Sn₃TiS₄Se₄ (space group C2/m) (+3% biaxial strain in the (010) plane) was studied in revTPSS, where its near-Fermi-level density of states (DOS, window half-width ≈ 0.4 eV) equals 0.258 states/eV per atom. Within SevenNet-0 (machine-learned potential), PtNi₃SeTe₃ (space group P3m1) is found to have a lowest q = 0 optical phonon frequency ν_opt (minus sign if imaginary) of -32.59 cm^-1. hafnium titanate (space group I4̄m2) (+3% uniaxial strain along [001]) was studied in RPBE, where its ΔE vs. the undeformed cell equals 4.268 meV atom⁻¹ and its axial stress under uniaxial loading (tensile positive) equals 3.533 GPa. MoWSe₆ (space group Pmma) (at 1 GPa) was studied in PBE+D3(BJ), where its V/N equals 31 Å^3/atom. Within PBEsol, Co₂PAs₂Cl (space group P2₁) is found to have a V/N of 14 Å^3/atom. Within RPBE, Al₂GaP₃ (space group P3m1) (on the lattice of InAl2P3) is found to have a calculated E_g (direct) of 1.894 eV. A two-dimensional (2D) nanosheet of GeBi₂Se₂Te₂ was studied in PBE (remark: doubtful), where its electron affinity equals 5.1 eV. AlGaCu₂O₄ (space group P3̄m1) (+2% biaxial strain in the (0001) plane, other dimensions held) was studied in PBEsol, where its average nearest-neighbor distance ⟨d_NN⟩ equals 1.888 Å, its minimum distance from Al to its nearest neighbors equals 1.956 Å and its maximum first-shell bond length around aluminum equals 1.956 Å. NiCoRuSi₆ (space group P3m1) was studied in PBE, where its V/N equals 14 Å^3/atom. Within PBE, Ga₃In₂N₂As₃ (space group Imm2) (-1% uniaxial strain along [100]) is found to have a V/N of 20 Å^3/atom. Within LAK, NbHfO₄ (space group I4₁/a) (remark: doubtful: it includes the strain energy of another functional's geometry) is found to have an energy difference ΔE with respect to the P4̄m2 phase of -4.82 meV atom⁻¹. Within PBE0, magnesium ferrite (space group I4₁/amd) is found to have a maximum local spin moment of 4.213 μB. Measurements on MgFe2O4 (spinel, Fd-3m) find an ordered moment of 3.89 μB (for Fe, Fe3+ on tetrahedral A site, 14 mol% Mg on A sites, neutron diffraction). AlRhLi₂ (space group F4̄3m) (+3.6% uniaxial strain along [110], other dimensions held) was studied in PBEsol, where its calculated band gap E_g equals 0.0 eV. Ruddlesden-Popper barium orthoplumbate (space group I4/mmm) was studied in CHGNet 0.3.0 (machine-learned potential), where its single-crystal elastic constant C44 equals 26.96 GPa, its Poisson's ratio ν_H in the Hill approximation equals 0.334, its longitudinal sound speed in the polycrystalline material equals 4.273 km s⁻¹, its shear sound speed (polycrystalline) equals 2.135 km s⁻¹ and its Θ_D (elastic) equals 269.7 K. Within PBEsol, FeCuH₄ (space group Cmmm) is found to have a near-Fermi-level density of states (DOS, window half-width ≈ 0.2 eV) of 0.431 states/eV per atom, a spin polarisation near the Fermi level of -65.45 % and a maximum local spin moment of 1.546 μB. CdI2-type rhodium ditelluride was studied in PET-MAD-S 1.6 (machine-learned potential), where its V/N equals 25 Å^3/atom. Measurements on RhTe2 (Pa-3) find a volume of 22.27 Å³/atom (diffraction). Within r2SCAN, NiPd (space group R3̄m) (remark: doubtful: it includes the strain energy of another functional's geometry) is found to have an energy difference ΔE with respect to the C2/m phase of 12.90 meV atom⁻¹. Within TPSS, Hf₃SiNb₂N₆ (space group P3̄m1) is found to have a near-Fermi-level density of states (DOS, window half-width ≈ 0.4 eV) of 0.351 states/eV per atom. AuCs₃Se (space group P6₃/mmc) (on the lattice of Cs3AuS) was studied in PBEsol, where its conduction-band effective mass equals 0.56 m₀. Within PBE, Sn₂CuAg₅ (space group Pmm2) is found to have a V/N of 19 Å^3/atom. TiSnSe4 (space group P3m1) (+2% biaxial strain in the (0001) plane) was studied in PBE+D3(BJ), where its unit cell dimension a equals 3.749 Å, its unit-cell edge length c equals 11.78 Å, its density ρ equals 5.586 g/cm3, its average nearest-neighbor distance ⟨d_NN⟩ equals 2.652 Å, its minimum distance from Se to its nearest neighbors equals 2.597 Å and its maximum first-shell bond length around selenium equals 2.709 Å. Within MACE-MPA-0 (machine-learned potential), Ru₂PbSrO₆ (space group I4̄2m) (-1% biaxial strain in the (110) plane) is found to have a V/N of 13 Å^3/atom. Within PBE, Ti₂Ta₂VZrC₆ (space group P3m1) (-3% biaxial strain in the (0001) plane) (remark: doubtful: it includes the strain energy of another functional's geometry) is found to have a ΔE vs. the undeformed cell of 59.59 meV atom⁻¹. chromium(III) nitride (space group I4/mmm) was studied in r2SCAN+rVV10, where its maximum local spin moment equals 2.292 μB. As measured, CrN (phase not stated) has an ordered moment of 2.36 μB (for Cr, 4.2 K, low-temperature distorted phase, neutron diffraction). Within PBEsol, molybdenum monophosphide (space group P6₃/mmc) (+1% biaxial strain in the (0001) plane) is found to have a strain perpendicular to the (0001) plane of -0.665 %. AlY₅N₆ (space group P6̄m2) was studied in PBEsol, where its unit cell dimension a equals 3.933 Å, its unit-cell edge length c equals 14.17 Å, its density ρ equals 4.859 g/cm3 and its average nearest-neighbor distance ⟨d_NN⟩ equals 2.204 Å. AlInGa6P2As6 (space group Cm) was studied in LDA, where its calculated E_g (direct) equals 0.588 eV. Within SevenNet-0 (machine-learned potential), Co₆ZrGe₃Si₃ (space group P6̄m2) (+1.6% biaxial strain in the (0001) plane) is found to have a V/N of 13 Å^3/atom. Within PBEsol, MoW (space group P4/mmm) is found to have a density ρ of 14.66 g/cm3, an average nearest-neighbor distance ⟨d_NN⟩ of 2.641 Å, a unit cell dimension a of 2.641 Å, a unit-cell edge length c of 4.543 Å and a mean bond length between the Mo site and its 12 nearest neighbours of 2.841 Å. AgNi₂MgGe₂ (space group Pmn2₁) (+3.38% shear strain between [100] and [010]) was studied in PBEsol, where its near-Fermi-level density of states (DOS, window half-width ≈ 0.4 eV) equals 0.390 states/eV per atom, its ΔE vs. the undeformed cell equals 1.065 meV atom⁻¹ and its shearing stress (τ) equals 0.656 GPa. Within HSE06@PBE, rutile SnO2 (space group P42/mnm) (-1% biaxial strain in the (001) plane) is found to have a calculated E_g (direct) of 2.448 eV. When unstrained SnO2 (P42/mnm) is measured, the band gap is 3.5 eV (approximate). rock-salt strontium monoselenide (space group Fm3̄m) (+1.2% uniaxial strain along [001]) was studied in PBEsol (remark: without LO-TO splitting), where its top zone-centre optical mode equals 139 cm^-1. When unstrained SrSe (Fm-3m) is measured, the zone-centre TO phonon is 141 cm⁻¹.